DFT (PBEsol) predicts that MgMn<sub>3</sub>STe<sub>3</sub> (space group C2) has a Debye temperature from elastic constants of 171.0 K. HISS predicts that In<sub>2</sub>Ga<sub>2</sub>AlSb<sub>5</sub> (indium gallium aluminum antimonide) (space group Imm2) has a computed smallest direct gap of 0.988 eV. SOGGA predicts that intermetallic PtIn<sub>4</sub> (space group Pm-3m) has a formation energy of -0.04 eV atom⁻¹. DFT (PBEsol) predicts that NaLa<sub>2</sub>NbO<sub>6</sub> (sodium lanthanum niobium oxide) (space group R3) has a V/N of 14.0 A^3/atom. DFT (r2SCAN) gives Ga5P3As2 (space group C2) a V/N of 21.2 A^3/atom. PET-OMat-S (machine-learned potential) gives Au4In3 (space group I4/mmm) a V/N of 21.0 A^3/atom. DFT (r2SCAN) gives theta-NTa a V/N of 10.8 A^3/atom. As measured, NTa (P-6m2) has a volume of 10.78 Å³/atom (diffraction). hybrid DFT (HSE06) gives CsNa<sub>2</sub>YCl<sub>6</sub> (cesium sodium yttrium chloride) (space group R3) a computed smallest direct gap of 6.681 eV. DFT (r2SCAN) predicts that intermetallic NiTi (space group P2<sub>1</sub>/m) (-2% uniaxial deformation along [100]) (remark: without LO-TO splitting) has a highest optical phonon frequency at Γ of 256 cm⁻¹. DFT (r2SCAN) gives LaGeNO2 (space group Imma) a formation energy of -2.00 eV atom⁻¹. DFT (LDA) gives intermetallic TiTaNi<sub>2</sub>Al<sub>4</sub> (space group Pmm2) (-3% uniaxial deformation along [001]) a N(E) within ~0.2 eV of E<sub>F</sub> of 0.829 states/eV per atom. TASK predicts that Y5GaN6 (space group P2/m) has a m<sub>e</sub>* of 0.29 mₑ. hybrid DFT (HSE06) gives BaCaZnSb2 (space group Cmc21) (on the lattice of BaCaZnBi2) a computed electronic band gap of 0.59 eV. DFT (r2SCAN) predicts that Al<sub>2</sub>Li<sub>2</sub>Se<sub>3</sub>Te (space group C2) has a m<sub>e</sub>* of 0.37 mₑ. hybrid DFT (HSE06) gives Rb2AuCl (space group Cmcm) (+2.4% uniaxial strain along [010], other dimensions held) a computed smallest direct gap of 0.721 eV, a strain-induced change in total energy of 1.516 meV atom⁻¹ and a σ (uniaxial, tension positive) of 0.505 GPa. DFT (PBEsol) predicts that rock-salt TiC (space group Fm-3m) (+0.75% uniaxial strain along [001]) has a lowest optical phonon frequency at Γ (imaginary shown as negative) of 521.8 cm⁻¹, a phonon-limited in-plane resistivity ρ<sub>ab</sub> at 300 K of 12.60 uOhm cm, a c-axis ρ<sub>e</sub>-ph at 300 K of 13.01 uOhm cm, an electron-phonon coupling constant λ of 0.200 and an average distance an electron travels between collisions at 300 K of 21.25 nm. In the lab, unstrained TiC (Fm-3m) shows a resistivity of 52 μΩ cm. In the lab, unstrained TiC (cubic, Fm-3m) shows a resistivity of 52.5 μΩ cm.